First-principles data

PET-OMat-S (machine-learned potential) run on CoNiGeSi (Pm) finished: cell volume per atom = 13 A^3/atom
DFT-PBE run on ordered PbS0.5Se0.5, 2D slab (remark: doubtful) finished: conduction band minimum below the vacuum level = 3.0 eV
GFN1-xTB (tight binding) run on ordered Sn0.1Si0.4Ge0.5 (I-4m2), (001) biaxial strain, ε = -1.5% finished: calculated Eg (direct) = 0.324 eV
DFT (LDA) run on Hf3SnO8 (P-43m), at 10 GPa finished: electron effective mass = 0.99 m0
DFT-r2SCAN run on ordered In1.5Al0.5O3 (R3) finished: calculated Eg = 2.4 eV
DFT-PBE run on CoCu3Al8 (C2), (001) biaxial strain, ε = +1% finished: calculated Eg = 0.0 eV
DFT-PBEsol run on C54-titanium disilicide finished: cell volume per atom = 14 A^3/atom; vs observed: volume 14.14 Å³/atom (diffraction)
DFT-PBE run on PbCaHf2O6 (P4/mmm) (remark: doubtful: it includes the strain energy of another functional's geometry) finished: enthalpy of formation = -2.8 eV/atom